Ca3(SeO3)2Cl2 (C2, #5) was studied in HSE06 hybrid DFT, where its calculated band gap equals 5.5 eV.

Within r2SCAN meta-GGA, zinc monoxide is found to have an elastic constant (C11) of 210 GPa, an elastic constant (C12) of 129 GPa, an elastic constant (C13) of 113 GPa, an elastic constant (C33) of 220 GPa and an elastic constant (C44) of 38.1 GPa. In experiments on it, the C11 is 209.7 GPa (single crystal), the C12 is 121.1 GPa (single crystal), the C13 is 105 GPa (wurtzite), the C33 is 210.9 GPa (zincite, single crystal, 298 K) and the C44 is 42.47 GPa (single crystal, 300 K).

HgNpO2(TeO3)2 (C2/m) was studied in HSE06 hybrid DFT, where its calculated band gap equals 3.5 eV.

KErSe2 (R-3m, #166) was studied in r2SCAN+rVV10, where its nearest neighbours (Er–Se) equals 2.85 Å and its nearest neighbours (K–Se) equals 3.26 Å.

Within r2SCAN meta-GGA, La2MgGa3Al4 (P-4m2, #115) is found to have an energy of formation of -0.5 eV/atom.

Within r2SCAN meta-GGA, In6Ga2Sn (C2/m, #12) is found to have a permittivity at 633 nm (ε1) of -43 and a permittivity at 633 nm (ε2) of 19.

SrYAgSeS2 (Cmcm, #63) was studied in r2SCAN meta-GGA, where its electron density of states mass equals 0.99 m_e, its effective density of conduction states at 300 K equals 2.5e+19 per cm³, its distance to the next conduction band equals 0.19 eV, its hole mass equals 1.0 m_e, its hole density of states mass equals 1.7 m_e and its effective density of valence states at 300 K equals 5.5e+19 per cm³.

ScMoAl2 (Immm, #71) was studied in r2SCAN meta-GGA, where its interband ε2 (0.5 eV) equals 8.2, its interband ε2 (0.75 eV) equals 11, its interband ε2 (1 eV) equals 13, its interband ε2 (1.25 eV) equals 29, its interband ε2 (1.5 eV) equals 26 and its interband ε2 (2 eV) equals 25.